Benchmark for Ba2Mn2Sb2O (P63/mmc)

### Band gap
| source | value | notes |
|---|---|---|
| measured | 0.61 eV | single crystal, transport gap |
| PBE | 0.00 eV | calculated |
| r²SCAN | 0.79 eV | calculated |
| PBEsol | 0.00 eV | calculated |
| HSE06 | 1.33 eV | calculated |
| AM05 | 0.00 eV | calculated |
| r²SCAN+rVV10 | 0.93 eV | calculated |

### Volume
| source | value | notes |
|---|---|---|
| measured | 27.50 Å³/atom | diffraction |
| r²SCAN | 27.6 Å³/atom | calculated |
| PBEsol | 26.23 Å³/atom | calculated |
| MACE-MPA-0 (machine-learned potential) | 28.93 Å³/atom | calculated |
| PBE | 27.35 Å³/atom | calculated |
| PET-OMat-S (machine-learned potential) | 29.13 Å³/atom | calculated |
| r²SCAN+rVV10 | 27.11 Å³/atom | calculated |

### Lattice constant c
| source | value | notes |
|---|---|---|
| measured | 19.94 Å | 295 K, powder X-ray diffraction |
| measured | 20.04 Å | diffraction |
| PBEsol | 19.65 Å | calculated |
| PBE | 20.11 Å | calculated |

### Lattice constant a
| source | value | notes |
|---|---|---|
| measured | 4.71 Å | diffraction |
| measured | 4.703 Å | 295 K, powder X-ray diffraction |
| PBE | 4.743 Å | calculated |
| PBEsol | 4.645 Å | calculated |